First-principles data

Calculations on a neutral Te antisite on the Sn site (Te(Sn)) in SnWS₂TeSe (space group P3m1) (24 atoms per supercell) with rVV10 yield a mean outward displacement of first-shell atoms from the defect site of 0.114 angstrom and a largest host-atom relaxation distance of 0.350 angstrom.
Calculations on ilmenite-type cadmium titanate (101̄1) (13.0 Å thick film) with revPBE (remark: doubtful: it includes the strain energy of another functional's geometry) yield an E_surf of 0.9 J m-2.
Calculations on La3Te2S (space group I4/mmm) with r2SCAN yield a compression modulus of 61 GPa.
Calculations on orthorhombic lanthanum scandate (001) (space group Pnma) (11.3 Å thick film) with PBEsol yield an EA of 1.9 eV.
With r2SCAN+D3(BJ), we obtain for Sb substituting for S (site 1 of 7) in NbW3S7Se (space group P3m1) (1 in 21) (remark: doubtful: the average over energy may be far from the value at the Fermi level itself, and can even change the other way) a density of states within about 0.4 eV of the Fermi energy of 0.188 states/eV per atom.
With vdW-DF, we obtain for a neutral Mo antisite on the vanadium site (Mo(V)) in VMo₃N₄ (space group P3̄m1) (32 atoms per supercell) a density of states within about 0.4 eV of the Fermi energy of 0.409 states/eV per atom.
Calculations on CsCl-type nickel monoaluminide (110) (6.1 Å thick film) with PBEsol yield a density of states within about 0.2 eV of the Fermi energy of 0.531 states/eV per atom.
With HSE06@PBE, we obtain for S on the Se site (S(Se)) in 2H-tungsten diselenide (1/16 substitution) a calculated widest gap in the density of states around E_F of 1.310 eV and a calculated energy of the lowest unoccupied state relative to the highest occupied state of 1.310 eV. In the lab, undoped WSe2 (P63/mmc) shows a band gap of 1.2 eV (indirect).
Calculations on a neutral vacant Si site (Va(Si)) (site 3 of 3) in Ge₅Si₃ (space group R3m) (32 atoms per supercell) with r2SCAN yield a mean outward displacement of first-shell atoms from the defect site of -0.061 angstrom and a largest host-atom relaxation distance of 0.447 angstrom.
With PBEsol, we obtain for Heusler VMn₂Al (110) (space group Fm3̄m) (8.1 Å thick film) (remark: doubtful) a magnetic moment of 0.7 μB per atom.
Calculations on Si3CGe2 (space group P3m1) with LDA yield a density of states within about 0.2 eV of the Fermi energy of 0.132 states/eV per atom.
With PET-MAD-S 1.6 (machine-learned potential), we obtain for cesium hafnium chloride (111) (space group Fm3̄m) (11.9 Å thick film) an E_surf of 0.1 J m-2.
Calculations on the (10-10) surface of MgAu2Al (space group P63/mmc) (3.8 Å film) with r2SCAN+D3(BJ)-ATM yield a vacuum work function of 4.1 eV.
Calculations on HfTa₂Ge₆ (001) (space group C222) (6.8 Å thick film) with PBEsol yield a calculated VBM–CBM gap of 0.0 eV.
Calculations on Zr₂SiGe₃ (space group Cm) with PBEsol yield a heat of formation of -0.7 eV per atom.
Calculations on Mg₂HfSnO₆ (space group R3) with WC yield an electron effective mass of 0.40 m_0.
Calculations on rock-salt nickel oxide (110) (5.8 Å thick film) with PBEsol (remark: not the ground state) yield an average nearest-neighbor distance of 1.975 angstrom, a distance between the top and bottom atomic planes of the slab of 4.245 angstrom and a minimum atomic pair distance r_min of 1.921 angstrom.
With PBEsol, we obtain for P on the Ge site (P(Ge)) (site 2 of 2) in Si₄CGe₃ (space group Amm2) (1/12 substitution) a lattice parameter a of 3.707 angstrom, a cell length b of 7.466 angstrom, a lattice constant c of 10.43 angstrom, an avg. dopant–NN distance (4 neighbors) of 2.287 angstrom and a relative variation of the volume per atom of -1.267 %.
Calculations on FeSi-type ruthenium monosilicide (space group P2₁3) with SevenNet-l3i5 (machine-learned potential) yield an average volume per atom of 13 Å³/atom.
Calculations on Sn₂Ge₅Si (space group Pm) with AM05 yield an average volume per atom of 26 Å³/atom.
With PBE, we obtain for a film, in (101) orientation, of cupric oxide (~8 Å thick) a vacuum work function of 5.4 eV.
With HSE06, we obtain for a 2D form of boron phosphide (space group P6₃/mmc) (layer count 5) an ionization potential of 5.5 eV.
With PBE, we obtain for titanium nitride a density of states within about 0.4 eV of the Fermi energy of 0.412 states/eV per atom.
With PBE0, we obtain for As on the S site (As(S)) (next to 2 Cd and 2 Zn) in CdZn₂S₃ (space group I4̄m2) (1/15 substitution) a calculated energy of the lowest unoccupied state relative to the highest occupied state of 1.773 eV, a M_tot per cell of 1 Bohr magnetons and a largest single-site spin moment (m_max) of 0.267 Bohr magnetons.
With PBE, we obtain for a 2D form of Ta₄SeS (space group P4mm) (number of layers: 1) a calculated VBM–CBM gap of 0.0 eV.
With PBE, we obtain for CuGaSSe (112̄0) (space group P3m1) (3.9 Å thick film) an ionization potential of 5.3 eV.
With PBEsol, we obtain for MnFePtNi (110) (space group P4mm) (9.5 Å thick film) a magnetic moment of 1.9 μB per atom.
Calculations on the (11-20) surface of AgAl (space group R-3m) (10.2 Å film) with WC yield a density of states within about 0.2 eV of the Fermi energy of 0.378 states/eV per atom.
Calculations on HfZrCN (space group P3m1) with PBE (remark: doubtful: it includes the strain energy of another functional's geometry) yield a heat of formation of -1.2 eV per atom.
Calculations on P on the N site (P(N)) (next to 4 Ga) in InGa₄N₅ (space group I4̄) (1/15 substitution) with HSE06@PBE yield a calculated widest gap in the density of states around E_F of 1.917 eV and a calculated energy of the lowest unoccupied state relative to the highest occupied state of 1.917 eV. When InGa4N5 (alloy, P63mc) is measured, the band gap is 2.58 eV (film, 51 nm, band-edge photoluminescence peak).
Calculations on a film, in (101̄0) orientation, of indium antimonide (thickness of about 12 Å, with substitution of the outermost Sb by As) with r2SCAN yield an ionization potential of 5.0 eV.
Calculations on NiAu3 (space group C2/m) with PET-OMat-S (machine-learned potential) yield an average volume per atom of 16 Å³/atom.